How well do first-principles methods describe CrP4 (C2/c)?

### Bulk modulus
| source | value | notes |
|---|---|---|
| DFT (PBE) | 125 GPa | calculated |
| DFT (PBEsol) | 139 GPa | calculated |
| DFT (r2SCAN) | 96 GPa | calculated |
| lab | 132.3 GPa | powder, X-ray diffraction in a diamond anvil cell |